{"compound": "Ga2AlAs3", "space_group": "P-4m2", "system": "+4.5% biaxial strain in the (110) plane", "method": "PET-MAD-S 1.6 (machine-learned potential)", "atomic volume [Å³ per atom]": 24}
{"compound": "rock-salt SiC", "space_group": "Fm-3m", "method": "LDA", "atomic volume [Å³ per atom]": 8, "observed": "SiC (51-layer polytype, R3m): volume = 10.34 Å³/atom (diffraction)"}
{"compound": "InB7P8", "space_group": "Imm2, No. 44", "method": "PBE+D3(BJ)", "density of states within about 0.4 eV of the Fermi energy [states/eV per atom]": 0.061}
{"compound": "Hf3TiN2", "space_group": "Cc", "method": "GGA-PBE", "formation enthalpy [eV/atom]": -1.2}
{"compound": "RuCoNi2Si8", "space_group": "Cmmm, No. 65", "method": "SCAN", "density of states within about 0.4 eV of the Fermi energy [states/eV per atom]": 0.243}
{"compound": "tetragonal potassium hexafluoroantimonate", "space_group": "P42/mcm, No. 132", "system": "at 10 GPa", "method": "revTPSS", "CBM effective mass [mₑ]": 0.87}
{"compound": "BaSrNBr", "space_group": "R3m", "method": "GGA-PBEsol", "frequency of the lowest Γ-point optical mode (negative values denote imaginary frequencies) [1/cm]": 68.35}
{"compound": "Mg2Zn3O5", "space_group": "Imm2, No. 44", "system": "-1.5% isotropic strain within the (010) plane", "method": "GGA-PBEsol", "hole eff. mass (directional harmonic avg.) [mₑ]": 1.238, "strain energy Es [meV atom⁻¹]": 3.812, "half-trace of the in-plane stress tensor (compression negative) [GPa]": -3.235}
{"compound": "WZrS4", "system": "atomically thin sheet", "method": "GGA-PBE", "density of states within about 0.2 eV of the Fermi energy [states/eV per atom]": 0.547}
{"compound": "NiZnSnO4", "space_group": "Imma, No. 74", "method": "PBE+U", "largest on-site spin moment [μB]": 1.780}
{"compound": "Pt4B3", "space_group": "C2/c", "method": "GGA-PBEsol", "D_calc [g/cm3]": 16.49, "average nearest-neighbor distance [Å]": 2.151, "a [Å]": 6.881, "b [Å]": 5.343, "lattice constant c [Å]": 9.030, "β (conventional cell) [°]": 99.56}
{"compound": "CdInGaO4", "space_group": "Imma, No. 74", "system": "-0.75% isotropic strain within the (100) plane", "method": "SevenNet-0 (machine-learned potential)", "strain energy Es [meV atom⁻¹]": 1.064, "half-trace of the in-plane stress tensor (compression negative) [GPa]": -1.731}
{"compound": "YSc3GaN5", "space_group": "Cm", "method": "GGA-PBEsol", "calculated electronic band gap [eV]": 0.4}
{"compound": "D022 tantalum trialuminide", "system": "[001] axis strained by +2%, remaining dimensions unchanged", "method": "PET-OMat-S (machine-learned potential)", "remark": "without LO-TO splitting", "highest optical phonon frequency at Γ [1/cm]": 344}
{"compound": "IrAl2", "space_group": "P4/mmm", "method": "LDA", "atomic volume [Å³ per atom]": 17}
{"compound": "lanthanum scandate", "space_group": "P3m1, No. 156", "method": "MACE-MPA-0 (machine-learned potential)", "atomic volume [Å³ per atom]": 14, "observed": "LaScO3 (Pnma): volume = 13.31 Å³/atom (diffraction)"}
{"compound": "ZrSeTe", "space_group": "R3m, No. 160", "method": "optB88-vdW", "formation enthalpy [eV/atom]": -1.0}
{"compound": "C14 SrMg2", "system": "in the unit cell of BaMg2", "method": "LDA", "density of states within about 0.4 eV of the Fermi energy [states/eV per atom]": 0.755}
{"compound": "PbH2GeO4", "space_group": "I-42d, No. 122", "system": "at 6 GPa", "method": "AM05", "calculated electronic band gap [eV]": 3.9}
{"compound": "NiHgSn4", "space_group": "P4/mmm, No. 123", "system": "at 6 GPa", "method": "SCAN", "density of states within about 0.2 eV of the Fermi energy [states/eV per atom]": 0.511}
{"compound": "GaAlAs2", "space_group": "Cm", "system": "+2% biaxial strain in the (001) plane", "method": "r²SCAN", "atomic volume [Å³ per atom]": 23}
{"compound": "nickel tantalate", "space_group": "P42/mnm, No. 136", "method": "GGA-PBE", "atomic volume [Å³ per atom]": 12, "observed": "volume = 11.33 Å³/atom (diffraction)"}
{"compound": "BaCu2Se2", "space_group": "I4/mmm, No. 139", "method": "GGA-PBE", "calculated direct band gap [eV]": 0.476, "observed": "BaCu2Se2 (Pnma): band gap = 1.63 eV (diffuse reflectance)"}
{"compound": "RuRhAl2", "space_group": "Fm-3m, No. 225", "system": "in the unit cell of RuCoAl2", "method": "GGA-PBE", "incompressibility [GPa]": 267}